HSEsol gives LiBO2 (P21/c) a lattice parameter a of 5.783 Å, a lattice parameter b of 4.328 Å, a c-axis lattice parameter of 6.397 Å and a unit cell parameter beta of 114.85 degrees. In experiments on it, a = 5.853, b = 4.346 Å (monoclinic, infinite BO2 chains, single crystal, P2_1/c setting, single-crystal XRD, on the paper's own axes).
r²SCAN gives Ru1 Se2 (Pa-3) a lattice parameter a of 5.971 Å. In the lab, it shows a = 5.933 Å (pyrite).
BLYP gives defect chalcopyrite ZnGa2Se4 a lattice parameter a of 5.767 Å and a c-axis lattice parameter of 11.323 Å. In the lab, it shows a = 5.496, c = 10.99 Å (thiogallate).
r2SCAN+rVV10 predicts that Sm2Ti2O5S2 (I4/mmm) has a lattice parameter a of 3.808 Å and a c-axis lattice parameter of 23.042 Å. Experiment gives it a = 3.819, c = 22.964 Å (diffraction).
MS2 predicts that α-TiPd has a lattice parameter a of 4.569 Å, a lattice parameter b of 2.763 Å and a c-axis lattice parameter of 4.844 Å. As measured, it has a = 4.55 Å (powder, X-ray diffraction, on the paper's own axes).
HSE06+D3 predicts that perovskite KCuF3 (I4/mcm) has a lattice parameter a of 5.835 Å and a c-axis lattice parameter of 7.798 Å. When it is measured, a = 5.855, c = 7.85 Å (tetragonal distorted perovskite, 298 K, larger tetragonal cell, X-ray powder diffraction).
r2SCAN+rVV10 predicts that zinc-blende GaN (F-43m) has a lattice parameter a of 4.488 Å. In experiments on GaN (F-43m), a = 4.5 Å (cubic).
PBE+D3 gives Pt3 Ta1 (P2_1/m) a lattice parameter a of 4.881 Å, a lattice parameter b of 5.548 Å, a c-axis lattice parameter of 9.295 Å and a unit cell parameter beta of 100.64 degrees.
optB86b-vdW predicts that thiospinel CuRh2S4 has a lattice parameter a of 9.810 Å. Experiment gives it a = 9.88 Å (cuprorhodisite).
revTPSS predicts that As2 Fe2 Sr1 (I4/mmm) has a lattice parameter a of 3.891 Å and a c-axis lattice parameter of 12.193 Å. In experiments on it, a = 3.924, c = 12.364 Å (diffraction).
LDA gives As2 Br3 Cd4 (Pa-3) a lattice parameter a of 12.418 Å. Experiment gives As2 Br3 Cd4 (Pa-3) a = 12.625 Å (150 K, diffraction).
HSE predicts that wadeite-type K2Si4O9 has a lattice parameter a of 6.639 Å and a c-axis lattice parameter of 9.536 Å. Experiment gives it a = 6.612, c = 9.51 Å (high-pressure phase K2SiSi3O9).